| Formula | Symmetry | Case | Functional | Remark | Result | observed |
|---|---|---|---|---|---|---|
| 8H-silicon carbide | - | Ir at the Si position (site 3 of 4), 4.17% Ir doping | r2SCAN meta-GGA | - | calculated largest Eg near the Fermi energy 0.695 eV; calculated occupied-unoccupied gap 0.000 eV | undoped SiC (8H, P63mc): band gap = 2.86 eV (indirect, exciton gap) |
| rhombohedral AlCsC2O6 | R-3, #148 | - | HSE06 hybrid DFT | - | calculated largest Eg near the Fermi energy 6.365 eV; calculated occupied-unoccupied gap 6.365 eV | - |
| cubic UN2 (uranium dinitride) | Fm-3m, #225 | As at the N position, 1 out of 32 | HISS | - | calculated largest Eg near the Fermi energy 1.454 eV; calculated occupied-unoccupied gap 1.454 eV | - |
| tetragonal Tl2MgSiTe4 | I-42m, #121 | neutral vacant Te site, calculated in a cell of 32 atoms | GW (G0W0@r2SCAN) | - | calculated largest Eg near the Fermi energy 1.129 eV; calculated occupied-unoccupied gap 1.129 eV | - |
| orthorhombic AgLaCaSe3 | Cmcm, #63 | - | DD-RSH-CAM | - | calculated largest Eg near the Fermi energy 2.564 eV; calculated occupied-unoccupied gap 2.564 eV | - |
| tetragonal ordered Cd0.5Zn0.5Se0.25Te0.75 | P-4m2, #115 | Cl at the Te position (next to 2 Cd and 2 Zn), 1 out of 12 | DFT (PBEsol) | - | calculated largest Eg near the Fermi energy 0.494 eV; calculated occupied-unoccupied gap 0.000 eV | - |
| As2S5 | Fdd2 | Cl substituting for S (next to 2 As), 1 in 30 | PBE0 | doubtful | calculated largest Eg near the Fermi energy 2.588 eV | undoped As2S5 (amorphous): optical gap = 2.2 eV (optical absorption edge) |
| SrCu2B2O6 | I4/mcm | - | DFT (PBEsol) | not the ground state; doubtful | calculated largest Eg near the Fermi energy 1.266 eV | - |
| 2H delafossite cuprous aluminate | - | Zr at the Al position, 1 out of 8 | r2SCAN+SOC | - | calculated largest Eg near the Fermi energy 1.932 eV; calculated occupied-unoccupied gap 0.000 eV | - |
| tetragonal Sn2Ba3O7 | I4/mmm, #139 | - | HSE06 hybrid DFT | - | calculated largest Eg near the Fermi energy 3.609 eV; calculated occupied-unoccupied gap 3.609 eV | - |
| rhombohedral ordered In0.375Ga0.5Al0.125N | R3m, #160 | neutral vacant In site (site 3 of 3), calculated in a cell of 48 atoms | HSE03 | - | calculated largest Eg near the Fermi energy 0.552 eV; calculated occupied-unoccupied gap 0.552 eV; net μ_spin per cell 3 Bohr magnetons; maximum local spin moment 0.639 Bohr magnetons | - |
| montroydite (mercury(II) oxide) | Pnma, #62 | Au at the Hg position, 1 out of 16 | HISS | - | calculated largest Eg near the Fermi energy 1.963 eV; calculated occupied-unoccupied gap 1.963 eV; net μ_spin per cell 1 Bohr magnetons; maximum local spin moment 0.492 Bohr magnetons | undoped HgO (Pnma): band gap = 2.19 eV (powder, photoconductivity) |
| cubic ordered Hf0.25Ti0.75NiSi | P-43m, #215 | - | HSE06 hybrid DFT | - | calculated largest Eg near the Fermi energy 0.991 eV; calculated occupied-unoccupied gap 0.991 eV | - |
| AsS2 | - | free-standing 2D crystal | HSE06 hybrid DFT | - | calculated largest Eg near the Fermi energy 2.635 eV; calculated occupied-unoccupied gap 2.635 eV | - |
| Ga3Al3AsSb5 | P3m1 | Cd substituting for Ga (site 2 of 3), 1 in 12 | r2SCAN50 | doubtful | calculated largest Eg near the Fermi energy 1.252 eV; net μ_spin per cell 0.000 Bohr magnetons; maximum local spin moment 0.000 Bohr magnetons | - |
| tetragonal ordered In0.5Ga0.25Al0.25Sb | P-4m2, #115 | Si at the Ga position, 1 out of 4 | r2SCAN meta-GGA | - | calculated largest Eg near the Fermi energy 0.225 eV; calculated occupied-unoccupied gap 0.000 eV | - |
| trigonal SnTi2Sr3O9 | P-3m1, #164 | neutral Ti antisite on the Sr site (site 1 of 2), calculated in a cell of 30 atoms | DD-r2SCANH | doubtful: the cell's symmetry or starting geometry may have kept it from a lower structure | calculated largest Eg near the Fermi energy 2.526 eV | - |
| monoclinic HfY2MgO6 | P2_1/c, #14 | F at the O position (site 3 of 3), 1 out of 24 | r2SCAN0 | - | calculated largest Eg near the Fermi energy 5.167 eV; calculated occupied-unoccupied gap 2.508 eV; net μ_spin per cell 1 Bohr magnetons; maximum local spin moment 0.220 Bohr magnetons | - |
| Ga2Al11GeB2N16 | Fmm2 | - | rSCAN | - | calculated largest Eg near the Fermi energy 2.868 eV; calculated occupied-unoccupied gap 0.000 eV | - |
| triclinic bismuth tantalate | - | Gd at the Ta position (site 1 of 2), 1 out of 4 | HISS | doubtful | calculated largest Eg near the Fermi energy 2.616 eV | undoped BiTaO4 (P-1): band gap = 2.77 eV (powder, UV-visible diffuse reflectance) |
| trigonal HgCdBeS3 | P3m1, #156 | neutral vacant S site (next to 3 Cd and 1 Hg), calculated in a cell of 24 atoms | DFT (PBEsol) | - | calculated largest Eg near the Fermi energy 1.168 eV; calculated occupied-unoccupied gap 1.168 eV | - |
| orthorhombic ordered Sc0.5In0.25Al0.25N | Cmmm, #65 | neutral Al antisite on the In site, calculated in a cell of 48 atoms | DD-r2SCANH | - | calculated largest Eg near the Fermi energy 2.138 eV; calculated occupied-unoccupied gap 2.138 eV | - |
| orthorhombic Sn3Pb5Te8 | Cmmm, #65 | neutral vacant Te site (site 1 of 5), calculated in a cell of 32 atoms | PBE0 | - | calculated largest Eg near the Fermi energy 1.220 eV; calculated occupied-unoccupied gap 1.220 eV | - |
| orthorhombic Hf2PbSrO6 | Amm2, #38 | Nb at the Hf position, 1 out of 6 | PBEsol0 | - | calculated largest Eg near the Fermi energy 2.645 eV; calculated occupied-unoccupied gap 2.273 eV; net μ_spin per cell 1 Bohr magnetons; maximum local spin moment 0.469 Bohr magnetons | - |